DFT results

When CoNiAs [F-43m] is calculated with r2SCAN, the theoretical bandgap energy is 0.00 eV. We ran r2SCAN on the (10-11) surface of SrLa2 [P-3m1] (12.4 Å film) and found that its mean distance to the closest neighbouring atom is 3.669 Å, its slab thickness between the outermost nuclei is 10.60 Å and its closest atom–atom distance is 3.525 Å. When the (101) facet of CuMn₄Ti₅ [P4/mmm] (11.6 Å slab) is calculated with SOGGA (remark: doubtful: it includes the strain energy of another functional's geometry), the surface energy σ is 2.72 J m⁻². When the (001) facet of CrLa₂O₆ [C2/c] (16.0 Å slab) is calculated with r2SCAN+rVV10, the theoretical Eg^dir is 2.030 eV. In experiments on bulk CrLa2O6 (C2/c), the band gap is 2.39 eV (powder, diffuse reflectance absorption edge). When the (101̄0) facet of Ag₂RhMg₆ [P3̄m1] (8.0 Å slab) is calculated with BEEF-vdW (remark: doubtful: it includes the strain energy of another functional's geometry), the surface energy σ is 0.92 J m⁻². We ran HSE06 on SnCs₂Br₄I₂ [I4/mmm] and found that its theoretical largest gap near EF is 2.075 eV and its theoretical E_gap (HOMO-LUMO) is 1.750 eV. Measurements on SnCs2Br4I2 (alloy, Fm-3m) find a band gap of 1.63 eV (film, from diffuse reflectance spectra). We ran r2SCAN+D3(BJ) on a neutral Se-on-S antisite (site 2 of 4) in Pt5S4Se5Te [P3m1] (45-atom cell, from the pure elements) and found that its ΔEf is 0.06 eV. When the (100) facet of Ag₂NaAsO₄ [I4̄2m] (9.9 Å slab) is calculated with r2SCAN+D3(BJ)-ATM, the electron affinity χ is 4.75 eV. When the (010) surface of Ag2CuAl2 [Imm2] (3.8 Å film) is calculated with r2SCAN+SOC (remark: doubtful: it includes the strain energy of another functional's geometry), the surface energy σ is 1.25 J m⁻². We ran PBEsol on the (112̄0) facet of MnLaSbO₆ [P312] (7.7 Å slab) and found that its magnetic moment per atom is 0.33 μB/atom. When Cu₃SmBa₂O₆ [P4/mmm] is calculated with MGGAC, the mean density of states in a window of roughly ±0.4 eV centred on EF is 0.525 states/eV per atom, the spin polarisation near the Fermi level is 43.70 % and the maximum atom-resolved spin moment is 4.883 μ_B. When the (100) facet of Pt₈Co [I4/mmm] (16.5 Å slab) is calculated with PBEsol, the surface energy σ is 2.40 J m⁻². When Al₄AgCu₅Co₄ [P1̄] is calculated with MACE-MPA-0 (machine-learned potential), the θD from elastic constants is 340.9 K. When the (110) facet of Au₄VHf [P4/mmm] (7.4 Å slab) is calculated with r2SCAN, the magnetic moment per atom is 0.40 μB/atom. When tellurium substituting for selenium (TeSe) in Co₂CsSe₂ [I4/mmm] (1 out of 10) is calculated with PBEsol+DMFT, the largest screened d-shell local moment in the paramagnetic phase is 0.677 μ_B and the largest instantaneous d-shell magnetic moment is 1.598 μ_B. When In3Ga2P4Sb [Cm] is calculated with r2SCAN, the a-axis length is 7.140 Å, the cell parameter along the b axis is 4.141 Å, the c is 17.21 Å, the density is 4.808 g/cc, the mean distance to the closest neighbouring atom is 2.480 Å and the mean P–neighbor distance (4 nearest neighbors) is 2.496 Å. When Ni₇Ti [Fm3̄m] is calculated with r2SCAN+rVV10, the mean density of states in a window of roughly ±0.4 eV centred on EF is 0.950 states/eV per atom, the spin polarisation near the Fermi level is -64.53 % and the maximum atom-resolved spin moment is 0.978 μ_B. When a neutral cobalt antisite on the titanium site (CoTi) (site 1 of 3) in NiCo₆Ti₅ [C2/m] (24-atom supercell, elemental reference states) is calculated with r2SCAN, the ΔEf is -0.25 eV. We ran N12 on filled skutterudite Pt₄SrGe₁₂ and found that its mean density of states in a window of roughly ±0.4 eV centred on EF is 0.481 states/eV per atom. When CaLaInSn [F-43m] is calculated with AM05, the mean density of states in a window of roughly ±0.4 eV centred on EF is 0.699 states/eV per atom. We ran HSE06 on a neutral Zn vacancy (site 2 of 3) in Sr2Au3Zn4Sn [P-4m2] (30-atom cell) and found that its mean density of states in a window of roughly ±0.4 eV centred on EF is 0.357 states/eV per atom. When a neutral tellurium vacancy (VTe) (site 2 of 4) in Sb₆S₂Te₇ [P1̄] (30-atom supercell) is calculated with HSE06+D3(BJ), the theoretical largest gap near EF is 0.574 eV and the theoretical E_gap (HOMO-LUMO) is 0.574 eV. We ran r2SCAN on tin substituting for zirconium (Sn_Zr) in VTi₂Zr₂N₅ [R3̄m] (1 out of 8) and found that its a-axis length is 3.085 Å, its c is 37.86 Å and its avg. dopant–NN distance (6 neighbors) is 2.223 Å. We ran HSE06 on the (112̄0) facet of Mo₂VTiN₄ [P3m1] (4.2 Å slab) and found that its theoretical bandgap energy is 0.00 eV.